DFT results

## tetragonal C2HgN2 [I-42d], shear strain of +3% between the [110] and [001] directions
optB88-vdW results
electron effective mass: 1.37 m_e

## tetragonal intermetallic PuPt3 [P4/mmm]
HISS results
remark: not the ground state
calculated band gap: 0.00 eV
experiment: PuPt3 (AuCu3 type, Pm-3m): band gap 0 eV (metallic, no gap)

## tetragonal strontium palladium zinc germanide (Sr2Pd3ZnGe4) [P-4m2], uniaxially strained by -0.5% along [001]
BEEF-vdW results
calculated band gap: 0.00 eV

## CdSiN2 [P-6m2]
DFT (LDA) results
volume: 13.6 Å³/atom

## monoclinic Cs2SiS3 [C2/m]
DFT (r2SCAN) results
formation energy: -1.35 eV/atom

## trigonal sodium lithium zinc sulfide (NaLiZnS2) [P3m1]
SevenNet-0+D3(BJ) (machine-learned potential) results
volume: 17.6 Å³/atom

## trigonal intermetallic AgCo4Ni3 [P3m1]
PET-OMat-S (machine-learned potential) results
shear modulus (Hill average): 73.94 GPa
Young's modulus (Hill average): 194.6 GPa
elastic constant C11: 301.0 GPa
elastic constant C12: 143.0 GPa
elastic constant C13: 95.26 GPa
elastic constant C33: 316.9 GPa

## orthorhombic zirconium oxide (ZrO3) [Cmcm], under 4.5 GPa
B1WC results
calculated band gap: 4.37 eV

## NaCl-type thorium mononitride
DFT (r2SCAN) results
volume: 17.3 Å³/atom
experiment: volume 17.07 Å³/atom (diffraction)

## orthorhombic sodium copper selenide (NaCuSe) [Cmme], biaxially strained by +2% in the (001) plane, cell otherwise fixed
DFT-PBEsol results
onset of strong absorption (10 per μm): 2.817 eV
reflectance at 589 nm: 21.35 %
refractive index at 589 nm: 2.718
extinction coefficient at 589 nm: 0.020
refractive index at 193 nm: 1.460
extinction coefficient at 193 nm: 1.367

## NiAgCuAl [Pmmm], +3% biaxial strain in the (001) plane
PET-MAD-S 1.6 (machine-learned potential) results
volume: 13.5 Å³/atom

## orthorhombic lead cadmium sulfide (Pb3CdS4) [Amm2]
rev-vdW-DF2 results
calculated smallest direct gap: 0.906 eV

## monoclinic intermetallic Co3Au3Sn2 [Pm]
HSE12s results
calculated band gap: 0.00 eV

## chalcopyrite copper aluminum ditelluride, uniaxially strained by -1.5% along [001]
DFT (r2SCAN) results
electron effective mass: 0.21 m_e

## tetragonal Mn5Si2Al [I4/mmm]
DFT (r2SCAN) results
formation energy: -0.12 eV/atom

## CsCl-type RuV, under 4 GPa
PBEsol+DMFT results
largest lasting moment of a d shell in the paramagnet: 0.423 μB
largest instantaneous moment of a d shell: 1.878 μB
mass enhancement of the quasiparticles: 1.360

## TiCoPtAl [F-43m], +2.4% uniaxial strain along [001]
DFT (LDA) results
magnetic moment: 0.22 μB/atom

## triclinic H2InCl5 [P1]
HSE06+BSE results
binding energy of the lowest direct exciton: 1.897 eV
energy of the lowest bright exciton: 3.479 eV
refractive index at 589 nm with excitons: 1.781

## triclinic PdSe2Br6 [P-1]
rVV10 results
hole mass (harmonic mean over directions): 1.086 m_e
shear modulus (Hill average): 5.10 GPa
Young's modulus (Hill average): 13.85 GPa
Poisson's ratio (Hill average): 0.357

## monoclinic aluminum bismuth oxide (AlBiO3) [C2/m]
PBE0 results
onset of strong absorption (10 per μm): 4.879 eV
reflectance at 589 nm: 13.47 %
refractive index at 589 nm: 2.159
extinction coefficient at 589 nm: 0.000
refractive index at 193 nm: 2.739
extinction coefficient at 193 nm: 0.850

## cubic strontium lead oxide (Sr3PbO4) [Pm-3m]
PBEsol+U results
calculated band gap: 1.51 eV

## Cs2CuBrCl6 [I4/mmm], +1.5% shear strain between [001] and [100]
DFT-PBEsol results
electron effective mass: 0.25 m_e

## Ga2SnGeO7 [Cm], on the lattice of In2SnGeO7
DFT-PBEsol results
calculated smallest direct gap: 0.953 eV

## tetragonal titanium vanadium platinum nitride (Ti2VPtN) [P4/mmm], biaxial ε∥ = -1.5%, (110) plane
DFT (r2SCAN) results
density of states within about 0.2 eV of the Fermi level: 0.549 states/eV per atom
energy relative to the unstrained cell: 8.874 meV/atom
mean in-plane stress, positive in tension: -7.347 GPa